Calculated properties

CuLi₂O₄Sc (I4̄m2) by r2SCAN → V/N 9.2 Å3/atom
O₇PbS₂ (C2/c) by PBE → V/N 19.3 Å3/atom
BrMn₂Sb (P3̄m1) by r²SCAN+U+rVV10 → V/N 25.6 Å3/atom
antifluorite K₂Po by r²SCAN+rVV10 → V/N 47.6 Å3/atom
Nb2Ni2In (Cmmm), no spin by r2SCAN → V/N 15.4 Å3/atom
AgI (P3m1) by HSEsol → V/N 32.9 Å3/atom; vs observed: AgI (P6mm): volume 34.45 Å³/atom (diffraction)
GdIr2Si2 (I4/mmm) by r2SCAN → V/N 16.6 Å3/atom
BFeW (Pnma) by PBE → V/N 10.5 Å3/atom
LiO₅Pb₂Ta (P4mm) by vdW-DF-cx → V/N 14.7 Å3/atom
Li₆LuSb₃ (R3̄m) by r2SCAN → V/N 19.4 Å3/atom
KO₂Y (R3̄m) by r²SCAN+rVV10 → V/N 15.8 Å3/atom
Cd₂H₆Ru (Fm3̄m) by r²SCANh → V/N 9.0 Å3/atom
dyscrasite (Ag₃Sb) (Pmm2) by PBE → V/N 20.2 Å3/atom; vs observed: volume 18.69 Å³/atom (diffraction)
RhSiTh (I4₁md) by r2SCAN → V/N 20.9 Å3/atom
Cs₂Sn₄Sr (I4/mcm) by PBE → V/N 43.3 Å3/atom
Cs₂F₆V (Cmcm) by r²SCAN+U → V/N 18.3 Å3/atom
Au₆Pt₁₁Sr₂ (R3̄m) by r2SCAN → V/N 18.4 Å3/atom
GdB2C (I41/amd) by r2SCAN → V/N 11.6 Å3/atom
Co₃O₅ (C2/c) by r²SCAN+U → V/N 8.5 Å3/atom
Co₄Li₃O₈ (P3̄m1) by r2SCAN → V/N 8.3 Å3/atom
alpha-NaNH2 (Fddd) by r2SCAN → V/N 11.2 Å3/atom; vs observed: volume 11.79 Å³/atom (diffraction)
Ca3ScSb3 (R3c) by r²SCAN+rVV10 → V/N 28.1 Å3/atom
PrZn₃ (Pnma) by PBE → V/N 20.1 Å3/atom
F₇MnP (Imma) by r²SCAN+U → V/N 13.9 Å3/atom
BRe₃ (Pnma) by PBE → V/N 12.6 Å3/atom; vs observed: BRe3 (Cmcm): volume 12.21 Å³/atom (diffraction)
CrO₅PTi (C2/c) by r2SCAN → V/N 11.3 Å3/atom
BaC₂MgO₆ (P2₁/m) by r2SCAN → V/N 11.9 Å3/atom; vs observed: BaC2MgO6 (R32): volume 12.21 Å³/atom (diffraction)
TlCu3Se2 (C2/m) by r2SCAN → V/N 19.7 Å3/atom
U5N4F (I4/m), no spin by r2SCAN → V/N 14.3 Å3/atom
Al₂GeLaPt (I4mm) by PBE → V/N 20.3 Å3/atom
CsCl-type MnRh by r²SCAN+rVV10 → V/N 13.7 Å3/atom; vs observed: volume 14.10 Å³/atom (diffraction)
Hg₃I₄Te (R3m) by PBE → V/N 64.0 Å3/atom